Calculated properties

Calculations on a cadmium dopant on a tin site in rhombohedral In6Sn [R-3, rhombohedral] (1 of 5 replaced) with r²SCAN-L (remark: doubtful: it includes the strain energy of another functional's geometry) yield a ΔE_sub of -0.02 eV.
Calculations on Al substituting for Ga in Mg3Ga [Pmmn] (1 in 8) with DFT-HSE06 yield a ΔE_sub of 0.33 eV.
Calculations on ZrFeNi2Pd2 [Imm2] with r²SCAN-L (remark: doubtful: it includes the strain energy of another functional's geometry) yield a formation energy of -0.22 eV/atom.
With r²SCAN+D3(BJ), we obtain for trigonal Zr2TaNbTe8 [P-3m1, trigonal] a N(E) within ~0.4 eV of E_F of 0.463 states/eV per atom.
With r²SCAN+SOC, we obtain for trigonal HfTi2MoN4(11-20) surface [P-3m1, trigonal] (d_slab = 7.3 Å) a N(E) within ~0.2 eV of E_F of 0.458 states/eV per atom.
Calculations on a zinc dopant on a palladium site in tetragonal Pt2PdNi6 [P42/mnm, tetragonal] (1 of 4 replaced) with DFT-PBEsol yield a ΔE_sub of -0.75 eV.
Calculations on tetragonal Pb2SeTe(100) surface [I41/amd, tetragonal] (d_slab = 9.4 Å) with DFT-HSE06 yield a theoretical minimum vertical band gap of 1.044 eV. When bulk PbSe0.5Te0.5 (alloy, Fm-3m) is measured, the band gap is 0.3 eV (300 K, optical gap).
Calculations on the (11-20) surface of Sr2PdCuAs2 [P-6m2] (6.3 Å film) with HSEsol (remark: doubtful) yield a WF of 3.75 eV.
With DFT-PBEsol, we obtain for a selenium dopant on a sulfur site in trigonal Ti3AgS6 [P-31c, trigonal] (1 of 24 replaced) a N(E) within ~0.4 eV of E_F of 0.413 states/eV per atom.
With BEEF-vdW, we obtain for a neutral N interstitial in ScHf5N5 [P-1] (33-atom cell) a N(E) within ~0.4 eV of E_F of 0.301 states/eV per atom.
Calculations on a tantalum dopant on a zirconium site in tetragonal Zr2TiIn [P4/mmm, tetragonal] (1 of 16 replaced) with GAM yield a N(E) within ~0.4 eV of E_F of 1.182 states/eV per atom.
Calculations on a neutral F interstitial in Si9C [I-4] (30-atom cell, Si-rich) with DFT (LDA) (remark: doubtful: it includes the strain energy of another functional's geometry) yield an E_form of -2.16 eV.
Calculations on orthorhombic LaIrIn2(001) surface [Cmcm, orthorhombic] (d_slab = 16.3 Å) with r²SCAN+SOC yield a WF of 3.92 eV.
With DFT-PBEsol, we obtain for CaPt2Au4 [I4/mmm] a formation energy of -0.36 eV/atom.
With SG4, we obtain for monoclinic MgZnGa [C2/m, monoclinic] a N(E) within ~0.2 eV of E_F of 0.304 states/eV per atom.
With TM, we obtain for monoclinic Li3CeBi2 [C2/m, monoclinic] a total magnetic moment per atom of 0.17 μ_B/atom.
With DFT-r2SCAN, we obtain for Ba2Cu3AgO4 [C2/m] an average bond length from Ag to its 2 closest atoms of 2.091 angstrom and an average bond length from Cu to its 2 closest atoms of 1.831 angstrom.
Calculations on triclinic K3BiO4(100) surface [P-1, triclinic] (d_slab = 12.1 Å) with PET-OMat-S (machine-learned potential) yield a surface energy σ of 0.36 J/m2.
With mBEEF, we obtain for rhombohedral Ti6GaN(11-20) surface [R-3, rhombohedral] (d_slab = 11.5 Å) (remark: doubtful: it includes the strain energy of another functional's geometry) a surface energy σ of 2.26 J/m2.
With DFT-HSE06, we obtain for Pb substituting for Ag in AgCdGaTe3 [Cm] (1 in 6) a theoretical max. energy gap near E_F of 0.785 eV and a theoretical highest occupied to lowest unoccupied eigenvalue gap of 0.000 eV.
Calculations on tetragonal Sr2CaBN3 [P4/mmm, tetragonal] with SCAN+rVV10 yield an average electron effective mass of 0.32 m₀.
Calculations on BaRuO4F [C2/m] with vdW-DF2 yield a max. atomic spin moment m_s of 0.523 Bohr magnetons.
With DFT-HSE06, we obtain for the (11-20) surface of FrScSe2 [P63/mmc] (6.0 Å film) an E_vac − E_VBM of 4.16 eV.
With EAM (force field), we obtain for the (101) surface of Zr4CoPd [P4/mcc] (8.3 Å film) a surface energy σ of 1.65 J/m2.